Simulation summary

When NaMnAs (P4/nmm) is measured, the volume is 20.87 Å³/atom (diffraction). PET-OMat-S (machine-learned potential) predicts that NaMnAs [P4/nmm] has a cell volume per atom of 18.6 Å³ per atom.
SevenNet-l3i5 (machine-learned potential) gives InAlSe3 [R-3c] a cell volume per atom of 23.9 Å³ per atom.
DFT (PBEsol) gives Ba2TiNbS6 [P-3m1] a cell volume per atom of 22.4 Å³ per atom.
When unstrained NbSn2 (Fddd) is measured, the volume is 22.19 Å³/atom (diffraction). DFT-LDA predicts that NbSn2 [Fddd] (+1% uniaxial strain along [010]) has a cell volume per atom of 21.5 Å³ per atom.
DFT (PBE) gives ZrTiN2 [P4/mmm] a cell volume per atom of 11.0 Å³ per atom.
MACE-MPA-0+D3(BJ) (machine-learned potential) gives CdZn2S2Se [P3m1] a cell volume per atom of 22.2 Å³ per atom.
DFT (PBE) gives HfTa2C3 [I4/mmm] (-0.8% axial strain in the [100] direction) a cell volume per atom of 11.6 Å³ per atom.
PBE+U predicts that HoEuPd3Ga5 [Cmc21] has a cell volume per atom of 19.1 Å³ per atom.
In experiments on SiC (P63mc), the volume is 10.34 Å³/atom (diffraction). DFT (PBEsol) predicts that 2H-carborundum [P63mc] (initially wurtzite) has a cell volume per atom of 10.4 Å³ per atom.
Experiment gives InAs (F-43m) a volume of 27.79 Å³/atom (diffraction). DFT (PBEsol) gives rock-salt InAs [Fm-3m] a cell volume per atom of 22.6 Å³ per atom.
DFT (PBEsol) gives zircon-type ScAsO4 [I41/amd] a cell volume per atom of 11.6 Å³ per atom.
DFT (PBEsol) predicts that InGa3P4 [Amm2] has a cell volume per atom of 21.4 Å³ per atom.